Calculated properties

Task: estimate the HSE06 hybrid DFT result for V2Pb [I4/mmm] (same cell size and shape as Ta2Pb).
Answer: calculated band gap Eg 0.00 eV

Q: What does DFT (PBEsol) give for lanthanum sulfide (La2S3) [P-3m1]?
A: The volume is 25.6 Å3/atom.
When La2S3 (Pnma) is measured, the volume is 25.78 Å³/atom (diffraction).

Task: estimate the DFT (PBEsol) result for RbZnP [P63/mmc].
Answer: calculated band gap Eg 0.71 eV

Q: What does r2SCAN meta-GGA give for V2NbFe [P4/mmm] (remark: doubtful)?
A: The volume is 14.3 Å3/atom.

Task: estimate the HSE06 hybrid DFT result for NbW [Cmmm].
Answer: volume 16.6 Å3/atom

Task: estimate the PET-OMAD-S (machine-learned potential) result for HfTi3P2 [I4mm].
Answer: formation enthalpy -1.16 eV atom⁻¹

Q: What does DFT (PBEsol) give for Sn2Ge3C5Si2 [P1]?
A: The density of electronic states g(E) within roughly 0.4 eV on either side of the Fermi level is 0.035 states/eV per atom.

Q: What does r2SCAN meta-GGA give for CaTi2Ir2 [I4/mmm]?
A: The calculated band gap Eg is 0.00 eV.

Task: estimate the r2SCAN meta-GGA result for Ta3Pd2 [I4/mmm] (-1% biaxial strain parallel to (001)) (remark: without LO-TO splitting).
Answer: highest Γ-point phonon frequency 189 cm-1

Q: What does WC give for LaAgNiZn [R3m]?
A: The volume is 19.7 Å3/atom.

Q: What does DFT (PBEsol) give for MgPb2SnS4 [C2/m] (remark: doubtful: the gap is so narrow that the bands may be inverted)?
A: The effective mass of electrons is 0.25 m_0.

Task: estimate the DFT (PBEsol) result for gallium arsenate (GaAsO4) [C2221].
Answer: elastic Debye temperature θD 292.9 K

Task: estimate the HSE06 hybrid DFT result for bismuth oxyselenide (Bi2O2Se) [I4/mmm].
Answer: calculated band gap Eg 1.13 eV

Task: estimate the r2SCAN meta-GGA result for Co2PdPt5 [I4/mmm].
Answer: volume 14.4 Å3/atom

Task: estimate the r2SCAN meta-GGA result for K2TiH6 [P-62m] (remark: doubtful: two programs disagree under PBEsol; without LO-TO splitting).
Answer: highest Γ-point phonon frequency 1440 cm-1

Q: What does N12 give for HfNi2Si2 [I4/mmm] (same cell size and shape as TiNi2Si2)?
A: The density of electronic states g(E) within roughly 0.2 eV on either side of the Fermi level is 0.582 states/eV per atom.

Q: What does EAM (force field) give for TaMo5 [P2/m] (-2% uniaxial strain along [100]) (remark: without LO-TO splitting)?
A: The highest Γ-point phonon frequency is 273 cm-1.

Q: What does DFT (PBEsol) give for MgLaAg2Cu2 [P-3m1]?
A: The density of electronic states g(E) within roughly 0.2 eV on either side of the Fermi level is 0.403 states/eV per atom, the GH is 27.16 GPa, the VRH Young's modulus is 73.06 GPa, the second-order elastic constant C11 is 133.3 GPa, the second-order elastic constant C12 is 85.10 GPa and the second-order elastic constant C13 is 46.12 GPa.

Task: estimate the DFT (PBEsol) result for MgZn2Se3 [P63mc].
Answer: effective mass of electrons 0.12 m_0

Q: What does PBE0 give for ScIn2AlN4 [Amm2] (under 12 GPa)?
A: The calculated direct gap Eg,dir is 3.369 eV.

Q: What does DFT (PBEsol) give for TaNb3CN [Imm2]?
A: The polycrystalline longitudinal sound velocity is 5.822 km/s, the transverse sound velocity vt of the polycrystalline aggregate is 2.931 km/s and the elastic Debye temperature θD is 409.2 K.

Q: What does TPSS give for BaLa3Pd [Pm-3m] (same cell size and shape as BaSr3Pd)?
A: The density of electronic states g(E) within roughly 0.2 eV on either side of the Fermi level is 2.389 states/eV per atom.

Task: estimate the r2SCAN meta-GGA result for Ti2Co3Cu [R-3m] (remark: doubtful).
Answer: calculated band gap Eg 0.00 eV

Task: estimate the DFT (PBEsol) result for PtNiSi [P4/nmm].
Answer: volume 12.5 Å3/atom

Q: What does HSE06 hybrid DFT give for LaCu2Si [R-3m] (on the lattice of LaNi2Si)?
A: The calculated band gap Eg is 0.00 eV.

Task: estimate the r2SCAN meta-GGA result for NaYOsH6 [F-43m] (under 8 GPa).
Answer: lowest ω_opt(Γ) (< 0 if imaginary) 182.4 cm-1

Q: What does SevenNet-0 (machine-learned potential) give for Fe4Pd6ZnAg [I4/mmm]?
A: The formation enthalpy is -0.15 eV atom⁻¹.

Q: What does DFT (PBEsol) give for YRh4CuGa2 [P4/mmm]?
A: The volume is 14.5 Å3/atom.

Q: What does r2SCAN+rVV10 give for Ag2ZnSiSe4 [I-4]?
A: The effective mass of electrons is 0.13 m_0.

Q: What does HSE12s+SOC give for BaAgN2 [P4/mmm]?
A: The calculated band gap Eg is 0.00 eV.

Q: What does DFT (PBEsol) give for beta-tin (uniaxial strain ε = +1% along [100]) (remark: without LO-TO splitting)?
A: The highest Γ-point phonon frequency is 134 cm-1.
When unstrained Sn (β-Sn, I41/amd) is measured, the highest zone-centre phonon is 132.5 cm⁻¹ (Γ5 mode, neutron scattering).

Task: estimate the HSE06+D3(BJ) result for Sn2Pt2S6TeSe [Cm] (remark: doubtful).
Answer: effective mass of electrons 0.60 m_0